LaZnSbO [P4/nmm, no. 129] by PET-MAD-S 1.6 (machine-learned potential) -> cell volume per atom 21.4 Å3/atom
ThCr2Si2-type BaRh2As2 [I4/mmm] by PET-MAD-S 1.6 (machine-learned potential) -> cell volume per atom 21.5 Å3/atom
Sn3Ge5Si4C4 [Cm] by PBEsol -> cell volume per atom 16.4 Å3/atom
B1 CsF by PET-MAD-S 1.6 (machine-learned potential) -> cell volume per atom 27.2 Å3/atom; vs observed: volume 27.11 Å³/atom (diffraction)
Bi2Sb2SSe5 [C2/m] by PBE+D3(BJ) -> cell volume per atom 26.7 Å3/atom
Pb4SnS2Se3 [R-3m, no. 166] by SevenNet-0 (machine-learned potential) -> cell volume per atom 28.4 Å3/atom
Ta3NbO10 [Amm2, no. 38] by PBE -> cell volume per atom 17.7 Å3/atom
LaRhGe3 [I4mm] by PBEsol -> cell volume per atom 19.4 Å3/atom
Zn2SSe [R3m] by Stillinger-Weber (force field) -> cell volume per atom 21.4 Å3/atom
Pt5Au3Ag2 [P1, no. 1] by PET-OMat-S (machine-learned potential) -> cell volume per atom 16.6 Å3/atom
GeBiSbSe4 [R3m] by LDA -> cell volume per atom 24.9 Å3/atom
cubic SnP by SevenNet-0 (machine-learned potential) -> cell volume per atom 21.8 Å3/atom
MoTe2 [Pa-3, no. 205] by PBE -> cell volume per atom 25.8 Å3/atom; vs observed: MoTe2 (P63/mmc): volume 24.96 Å³/atom (diffraction)
Al2In2AsSb3 [Cmm2] by PBEsol -> cell volume per atom 30.1 Å3/atom
Pt2Mo-type VNi2 [Immm] by PET-OMat-S (machine-learned potential) -> cell volume per atom 11.4 Å3/atom; vs observed: volume 11.57 Å³/atom (diffraction)
LiSc2NbO6 [Pm, no. 6] by PBEsol -> cell volume per atom 13.5 Å3/atom